Calculated properties

MgZnO2 (space group P-4m2), Sn substituting for Zn, 1 in 8
functional: PBE+D3(BJ)
theoretical maximum gap around the Fermi energy: 1.315 eV
theoretical occupied-unoccupied gap: 1.315 eV
experiment: Mg0.5Zn0.5O (alloy): band gap 4.5 eV (film)

tetragonal Zr₂GeSiO₈ (space group I4̄, tetragonal), neutral Ge_{Zr} (site 2 of 2), 24-atom cell
functional: PBE+D2
theoretical maximum gap around the Fermi energy: 1.590 eV
theoretical occupied-unoccupied gap: 1.477 eV

orthorhombic Sn₂GeSiO₈ (space group Pmmm, orthorhombic)
functional: PBEsol+D3(BJ)
theoretical maximum gap around the Fermi energy: 0.821 eV
theoretical occupied-unoccupied gap: 0.821 eV

cubic La2O3 (space group Ia-3), Zr substituting for La (site 2 of 2), 1 in 16
functional: DFT-PBEsol
theoretical maximum gap around the Fermi energy: 3.202 eV
theoretical occupied-unoccupied gap: 0.000 eV
experiment: La2O3 (C-form, Ia-3): optical gap 5.6 eV (film, onset of strong absorption, UV absorption edge)

orthorhombic SrSnO₃ (space group Imma, orthorhombic)
functional: BLYP
theoretical maximum gap around the Fermi energy: 1.050 eV
theoretical occupied-unoccupied gap: 1.050 eV
experiment: SrSnO3 (Pnma): optical gap 3.88 eV (298 K, direct allowed, undoped sample, UV-visible absorption)

Sc3AlN4 (space group Pm-3m), neutral Sc vacancy, 32-atom cell
functional: DFT-PBEsol
remark: doubtful: the moment doesn't fit the electron count, so bands are partly filled on this k-mesh
theoretical maximum gap around the Fermi energy: 0.457 eV
theoretical occupied-unoccupied gap: 0.000 eV

RbMgH3 (space group Pm-3m)
functional: DFT-r2SCAN
theoretical maximum gap around the Fermi energy: 2.939 eV
theoretical occupied-unoccupied gap: 2.939 eV

elpasolite K₂NaAlF₆, neutral V_{F}, 40-atom cell
functional: DFT-r2SCAN
theoretical maximum gap around the Fermi energy: 5.516 eV
theoretical occupied-unoccupied gap: 1.584 eV

tetragonal ordered PbSe₀.₂Te₀.₈ (space group I4/mmm, tetragonal), neutral Pb_{Te} (site 2 of 2), 30-atom cell
functional: DFT-r2SCAN
theoretical maximum gap around the Fermi energy: 0.342 eV
theoretical occupied-unoccupied gap: 0.000 eV

LiSr2CoN2 (space group P42/mnm)
functional: DFT-PBE
theoretical maximum gap around the Fermi energy: 0.234 eV
theoretical occupied-unoccupied gap: 0.234 eV

tetragonal BaAg₂Se₂ (space group I4/mmm, tetragonal), neutral V_{Ag}, 25-atom cell
functional: DFT-PBE
theoretical maximum gap around the Fermi energy: 0.763 eV
theoretical occupied-unoccupied gap: 0.000 eV

delta-GaSe (space group P6₃mc, hexagonal), neutral V_{Se} (site 3 of 4), 48-atom cell
functional: HSE06@PBE
theoretical maximum gap around the Fermi energy: 0.866 eV
theoretical occupied-unoccupied gap: 0.866 eV
experiment: GaSe (P63mc): band gap 3.0 eV (film, 2 layers, 77 K, scanning tunnelling spectroscopy)

B4 MgO
functional: DFT-HSE06
theoretical maximum gap around the Fermi energy: 5.152 eV
theoretical occupied-unoccupied gap: 5.152 eV
experiment: MgO (rock-salt, Fm-3m): band gap 8.0 eV (approximate value)

rhombohedral ordered Sn₀.₂Si₀.₈C (space group R3m, rhombohedral), neutral V_{C} (site 4 of 5), 40-atom cell
functional: r²SCAN0
theoretical maximum gap around the Fermi energy: 1.163 eV
theoretical occupied-unoccupied gap: 0.000 eV

Al₄TeSeS₂, neutral V_{Se} in a sheet, 32-atom cell
functional: LAK
theoretical maximum gap around the Fermi energy: 1.690 eV
theoretical occupied-unoccupied gap: 1.690 eV

trigonal ordered AlP₀.₅As₀.₅ (space group P3m1, trigonal), Ga_{Al} (site 3 of 6), 1 in 24
functional: DFT-PBEsol
theoretical maximum gap around the Fermi energy: 1.369 eV
theoretical occupied-unoccupied gap: 1.369 eV